formula, space group, system, experimental value, theory, remark, result
Ta3Ti2WN6, P3, -1.2% biaxial strain in the (0001) plane, -, DFT (LDA), -, atomic volume 10.4 Å³/atom
MgGeN₂, #156, uniaxial strain ε = -1.5% along [0001], -, TPSS, -, atomic volume 11.9 Å³/atom
TiIrBr6, C2, -, -, PBE+rVV10L, -, magnetic moment per atom 0.12 Bohr magnetons per atom
ordered Al₀.₅Ga₀.₅P₀.₂₅As₀.₇₅, #8, -, -, SevenNet-0 (machine-learned potential), -, atomic volume 22.9 Å³/atom
TlScZr2O6, Amm2, -, -, DFT-PBEsol, -, calculated minimum direct band gap 3.489 eV
NbSbO5, Cc, -, -, MACE-MPA-0 (machine-learned potential), -, "G_VRH 68.01 GPa; Hill-averaged Young's modulus 169.9 GPa; VRH Poisson's ratio 0.249; longitudinal sound velocity vl (polycrystalline) 6.012 km s⁻¹; speed of sound (shear waves, polycrystal) 3.474 km s⁻¹; Debye temperature ΘD from the average sound velocity 496.0 K"
Si, P63/mmc, -, "Si (diamond cubic, Fd-3m): density 2329 kg/m³ (298 K)", DFT-PBEsol, -, theoretical density 3.324 g cm⁻³; nearest-neighbor distance averaged over all atoms 2.673 Å; unit cell dimension a 2.673 Å; c-axis length 9.069 Å; ⟨d⟩ from the Si site to its 12 NNs 2.708 Å
C, Fd-3m, -0.5% biaxial strain in the (001) plane, "C (diamond, Fd-3m): static permittivity 5.5 (undoped)", PBE+D4, -, total (electronic + ionic) dielectric constant 5.8
KCu₄Se₃, #123, -, -, DFT-r2SCAN, -, atomic volume 19.4 Å³/atom
ordered Ba₀.₅Sr₀.₅FCl, #166, -, -, DFT-PBEsol, doubtful, hole effective mass (harmonic mean over directions) 4.481 mₑ
LaGa₂, #191, -, "volume 23.72 Å³/atom (293 K, diffraction)", DFT-r2SCAN, -, atomic volume 23.9 Å³/atom
MgLaLuO₄, #107, -, -, MACE-MPA-0 (machine-learned potential), without LO-TO splitting, highest optical phonon frequency at Γ 762 1/cm
Fe2Co2N, P4/mmm, -, -, DFT-PBE, -, magnetic moment per atom 1.59 Bohr magnetons per atom
Sb₂Se₃, #62, +1.5% isotropic strain within the (100) plane, -, PBE+D3(BJ), -, elastic strain energy 2.863 meV/atom; average in-plane stress (tensile positive) 1.164 GPa
Fe₅Ni, #65, -0.75% isotropic strain within the (001) plane, -, DFT-PBE, -, atomic volume 11.7 Å³/atom
AlP, #166, same cell size and shape as GaP, unstrained AlP (F-43m): electronic permittivity 7.54, DFT-PBE, doubtful, average electronic part of the relative permittivity 11.49
ordered Hf₀.₅Zr₀.₅N, #123, uniaxial strain ε = -1% along [100], -, DFT-r2SCAN, without LO-TO splitting, highest optical phonon frequency at Γ 528 1/cm
ordered Na₀.₅Li₀.₅SbSe₂, #25, uniaxial strain ε = +1% along [001], -, DFT-PBE, -, atomic volume 25.7 Å³/atom
PbSnPSb, R3m, -, -, PBE+D3(BJ), without LO-TO splitting, highest optical phonon frequency at Γ 348 1/cm
InGaAlP₃, #44, +3% isotropic strain within the (001) plane, -, HSE06@PBE, -, calculated minimum direct band gap 1.959 eV
CuPt-ordered InAs₀.₅Sb₀.₅, #160, +0.8% isotropic strain within the (112̄0) plane, -, PET-OMat-S (machine-learned potential), -, atomic volume 33.4 Å³/atom
Ba₂La₂CdO₆, #139, same cell size and shape as Ba₂La₂MnO₆, -, DFT-PBEsol, doubtful, DOS near EF (about ±0.4 eV) 0.099 states/eV per atom
CuO, #131, "uniaxial [110] strain of +2%, laterally clamped", "unstrained CuO (monoclinic tenorite, C2/c): highest zone-centre phonon 633.5 cm⁻¹ (powder, in situ Raman)", DFT-PBE, without LO-TO splitting, highest optical phonon frequency at Γ 508 1/cm
Au₃Ag₂Sn, #12, -, -, PET-OMat-S (machine-learned potential), -, atomic volume 19.0 Å³/atom